Benchmark for V5O9 (P-1)

Volume
- calculated, r2SCAN meta-GGA: 10.7 Å³/atom
- calculated, r2SCANh: 11.07 Å³/atom
- experiment: 10.09 Å³/atom (diffraction)
- experiment: 10.00 Å³/atom (diffraction)

Formation energy
- calculated, r2SCANh: -2.672 eV/atom
- calculated, r2SCAN meta-GGA: -2.569 eV/atom
- experiment: -3380.4 kJ/mol, or -2.5025 eV/atom (formation enthalpy, 298 K)
- experiment: -3393 kJ/mol, or -2.512 eV/atom (formation enthalpy, powder, 298.15 K, combustion calorimetry)

Band gap
- calculated, r2SCANh: 1.22 eV
- calculated, r2SCAN meta-GGA: 0.31 eV
- experiment: 0.2 eV